- ZrTaMo4 (Cmmm): rMS-RPBEl DOS within ~0.2 eV of E_F 0.529 states/eV per atom
- GaSe2 (P1, No. 1), +0.8% uniaxial strain along [100]: GGA-PBEsol CBM effective mass 0.15 m_0
- NiAg6 (I4/mmm, No. 139): EV93 DOS within ~0.2 eV of E_F 0.446 states/eV per atom
- Ga2Al2NAs3 (Cm, No. 8): HSE12s calculated band-gap energy 0.26 eV
- TlNiInF6 (P312), on the lattice of TlNiGaF6: HSE06 maximum site-projected spin moment 1.771 Bohr magnetons
- TiWNiAl5 (P2, No. 3), -1.5% uniaxial strain along [010]: r²SCAN unit-cell parameter a 4.879 Å, lattice parameter b 5.222 Å, c-axis length 4.999 Å, density 6.142 g/cm^3, nearest-neighbor distance averaged over all atoms 2.588 Å, minimum distance from Ni to its nearest neighbors 2.592 Å
- CsCl-type LaIn (Pm-3m): WC DOS within ~0.2 eV of E_F 0.596 states/eV per atom, average Fermi velocity 3.305 10⁵ m/s, polycrystalline shear modulus in the Voigt-Reuss-Hill approximation 20.66 GPa, Hill-averaged Young's modulus 55.10 GPa, elastic constant C11 65.09 GPa, elastic constant C12 50.07 GPa
- Li2CdGeSe3Te (Cm): MACE-MPA-0 (machine-learned potential) ΔH_f -0.70 eV/atom
- VCr2Mn3 (P4/mmm, No. 123): r²SCAN (remark: doubtful: a missing or small moment may come from starting with too little spin, or none) ΔH_f 0.23 eV/atom
- HfSnS2Se2 (C2/m): LDA DOS within ~0.2 eV of E_F 0.185 states/eV per atom
- Ca3SiO (Imma, No. 74): MS-B86bl ΔH_f -1.40 eV/atom
- Ca4Ni4Cd (C2/m): r²SCAN atomic volume 21.0 Å^3/atom
- Ge3Sn4 (P-3m1, No. 164): GGA-PBEsol atomic volume 24.2 Å^3/atom
- TaRu4Al3 (P4/mmm, No. 123): HSE06 elastic constant C33 454.5 GPa, elastic constant C44 112.8 GPa, isotropic Poisson ratio (VRH) 0.269, polycrystalline P-wave velocity 6.489 km/s, S-wave velocity of the polycrystalline material 3.647 km/s, elastic Debye temperature θ_D 504.3 K
- LaGdNi4Ga2 (P-6m2, No. 187): PET-OMat-S (machine-learned potential) lowest zone-center optical phonon frequency (negative if imaginary) 57.13 cm⁻¹
- C10F8 (P21/c), at 1 GPa: r2SCAN+D3(BJ) (remark: doubtful) CBM effective mass 6.51 m_0
- Pb2CdH6 (I4/mmm, No. 139): r²SCAN DOS within ~0.2 eV of E_F 0.079 states/eV per atom
- Zr3HfSe2Te6 (P2/m, No. 10): r2SCAN+rVV10 unit-cell parameter a 9.493 Å, lattice parameter b 3.941 Å, c-axis length 9.620 Å, density 6.349 g/cm^3, nearest-neighbor distance averaged over all atoms 2.803 Å, cell angle beta (conventional cell) 91.01 degrees
- WMnFeGa (P4222, No. 93), at 10 GPa: r²SCAN atomic volume 12.1 Å^3/atom
- Sc4Ir3 (R-3m, No. 166), +1% uniaxial strain along [11-20]: r²SCAN atomic volume 18.6 Å^3/atom
- MnPd3Ag4 (Immm, No. 71), no spin: LAK (remark: doubtful: it includes the strain energy of another functional's geometry) ΔE vs. FM start 4111 meV per Mn atom
- Co7Pd (P-6m2, No. 187): PBEsol+DMFT largest persistent d-electron local moment in the paramagnet 0.892 Bohr magnetons, highest instantaneous on-site magnetic moment of the d electrons 1.654 Bohr magnetons, quasiparticle mass enhancement 2.351
- AuNiS2 (P2/c, No. 13): r²SCAN atomic volume 17.0 Å^3/atom
- MoSnS2Te2 (P-3m1), on the lattice of ZrSnS2Te2: PBEsol+DMFT largest persistent d-electron local moment in the paramagnet 2.189 Bohr magnetons, highest instantaneous on-site magnetic moment of the d electrons 2.643 Bohr magnetons
- 2H-CsNiF3, spins alternating (0001) planes: r2SCAN+rVV10 atomic volume 16.9 Å^3/atom; vs experiment: CsNiF3 (P63/mmc): volume = 17.60 Å³/atom (diffraction)
- TaW3Se8 (P-6m2, No. 187): MVS DOS within ~0.4 eV of E_F 0.182 states/eV per atom
- Pb2MgSnS4 (R-3m, No. 166): HSE06 atomic volume 23.8 Å^3/atom
- C6H14N2Te10 (P-1, No. 2): rVV10 CBM effective mass 0.47 m_0
- C4H6N4O3Se2 (P-1), -2.4% biaxial strain in the (100) plane: LDA calculated direct gap E_g,dir 3.099 eV
- AgPt3Cu2Al3 (Pmm2, No. 25): MACE-MPA-0 (machine-learned potential) (remark: without LO-TO splitting) highest phonon wavenumber at q = 0 (without LO–TO splitting) 381 cm⁻¹
- C20H12N4S4 (C2/c, No. 15), at 2 GPa: DD-RSH-CAM calculated direct gap E_g,dir 2.349 eV
- RuFeCoGa (P-42m, No. 111): GGA-PBEsol magnetization M 1.04 μ_B/atom